DFT results

formula & space group & system & method & remark & result & experiment \\
\hline
Hg2Cd2SeTe3 & P3m1, No. 156 & - & PBE0 & - & volume 34 Å3/atom & - \\
HfGe & P63/mmc & - & r2SCAN & doubtful: two programs disagree under PBEsol & volume 21 Å3/atom & - \\
scandium copper germanide (Sc2CuGe3) & P-6m2, No. 187 & - & PET-OMAD-S (machine-learned potential) & - & compression modulus 75 GPa & - \\
rubidium copper chromium chloride (Rb2CuCrCl6) & P-3m1, No. 164 & 120-degree spiral spin configuration & r2SCAN & - & calculated VBM–CBM gap 0.7 eV & - \\
ZrRhAl5 intermetallic & P4/mmm, No. 123 & - & LDA & - & formation enthalpy -0.7 eV/atom & - \\
tin silicide (SnSi2) & I4/mmm, No. 139 & - & optB86b-vdW & - & DOS within ~0.2 eV of EF 0.474 states/eV per atom; mean magnitude of the group velocity on the Fermi surface 11.87 10⁵ m/s; E − E(C2/m) 58.39 meV atom⁻¹ & - \\
Ga3Al2PSb4 & R3m & -3.6% uniaxial strain along [11-20] & r2SCAN & - & c-axis lattice parameter 52.55 Å; mass per unit volume 4.829 g/cc; mean NN distance 2.548 Å; min. Al–1NN distance 2.610 Å; first-shell Al bond distance (max.) 2.671 Å; mean strain normal to the load axis 0.842 % & - \\
Hf2Cu2AlSiAs2 & P-4m2 & - & PBEsol & - & calculated VBM–CBM gap 0.0 eV & - \\
zirconium ruthenium selenide (Zr6RuSe) & P-1, No. 2 & - & SOGGA & doubtful: it includes the strain energy of another functional's geometry & formation enthalpy -0.3 eV/atom & - \\
Hf2VS4Se2 & Cm & - & MGGAC & - & net magnetic moment μ 0.1 μB/atom & - \\
CrIr2Ni9 & P4/mmm & on the lattice of CrFe2Ni9 & SevenNet-l3i5 (machine-learned potential) & - & arithmetic mean of the Voigt and Reuss shear moduli 98.92 GPa; polycrystalline Young's modulus (Hill) 265.1 GPa; c11 358.1 GPa; c12 239.3 GPa; c13 235.7 GPa; c33 351.6 GPa & - \\
InAl3As3P & Amm2, No. 38 & - & WC & - & calculated VBM–CBM gap 1.0 eV & - \\
PdPt2AgO6 & Cmmm & +0.8% biaxial strain in the (001) plane & PET-MAD-S 1.6 (machine-learned potential) & - & strain energy per atom 1.643 meV atom⁻¹; ⟨σ∥⟩ (tension positive) 2.760 GPa & - \\
cubic perovskite barium metatitanate & - & - & LDA & doubtful & orientationally averaged effective hole mass (harmonic average) 1.112 mₑ & - \\
SC16 gallium monoarsenide & Pa-3, No. 205 & (001) in-plane biaxial strain of +2.4% & PBEsol & - & volume 21 Å3/atom & unstrained GaAs (F-43m): volume 22.59 Å³/atom (diffraction) \\
vanadium sulfide (V5S4) & I4/m, No. 87 & (100) in-plane biaxial strain of -1.2% & r2SCAN & - & DOS within ~0.2 eV of EF 0.576 states/eV per atom; strain energy per atom 3.264 meV atom⁻¹; ⟨σ∥⟩ (tension positive) -3.026 GPa & - \\
In4NAsSb2 & P3m1 & - & SCAN & - & calculated VBM–CBM gap 0.0 eV & - \\
ferric antimonate & I41md, No. 109 & (001) in-plane biaxial strain of +2.4% & HSE06 & doubtful: the result may have an error that comes from the set-up or the analysis & highest spin moment of any atom 4.173 μB & - \\
sodium indium tin fluoride (NaInSnF6) & P312, No. 149 & - & PBEsol & - & volume 18 Å3/atom & - \\
Al2NP & Pmma, No. 51 & - & rev-vdW-DF2 & doubtful: the cells may differ in a second way, such as a distortion that only some of them made, so their differences needn't come from the stated change & conduction-band effective mass 0.16 mₑ & - \\
MgFeO2 & P4/mmm & - & PBEsol+SOC & - & net magnetic moment μ 1.0 μB/atom & - \\
Hf4RuRh intermetallic & P4/mmm, No. 123 & - & MS-B86bl & - & volume 18 Å3/atom & - \\
La4Zn2Mg & R-3m & on the lattice of La4Zn2Al & r2SCAN & - & mean NN distance 3.140 Å; avg. NN distance at the Mg site (14 neighbors) 3.443 Å & - \\
LiLa2AgO2Se2 & P-4m2, No. 115 & at the lattice parameters of LiLa2AgO2S2 & DSH & - & calculated minimum direct energy gap 3.664 eV & - \\